Simulation summary

We ran DFT-PBEsol on CaCu5-type YCo5 (uniaxial [11-20] strain of +1.5%, laterally clamped) and found that its magnetic moment is 1.19 μB/atom. Experiment gives unstrained YCo5 (CaCu5 type, P6/mmm) a saturation moment per atom of 1.37 μB (1.4 K).
We ran MACE-MPA-0 (machine-learned potential) on 2H-AgGaO2 in P63/mmc, no. 194 and found that its volume is 12.6 Å³/atom. Experimentally, AgGaO2 (Pna21) has a volume of 13.59 Å³/atom (293 K, diffraction).
When face-centered cubic Co is calculated with EAM (force field), the energy relative to the Pm-3n structure is -157.8 meV/atom.
When K2MnCl4Br2 in I4/mmm, no. 139 is calculated with WC (remark: doubtful), the hole mass (harmonic mean over directions) is 1.171 m_e.
When L12 Fe3Ga in Pm-3m is calculated with SevenNet-0 (machine-learned potential), the volume is 12.2 Å³/atom. Experimentally, it has a volume of 12.45 Å³/atom (diffraction).
We ran DFT-HSE06 on LaScCu2O4 in P-3m1 and found that its formation energy is -2.39 eV/atom.
We ran DFT-HSE06 on CdZnGeSe4 in I-4, no. 82 ((001) plane strained biaxially by -1.5%) and found that its calculated smallest direct gap is 1.901 eV, its energy relative to the unstrained cell is 2.922 meV/atom and its mean in-plane stress, positive in tension is -1.208 GPa.
We ran PET-OMat-S (machine-learned potential) on AlSc4N5 in R-3m (remark: without LO-TO splitting) and found that its highest zone-center phonon is 668 cm-1.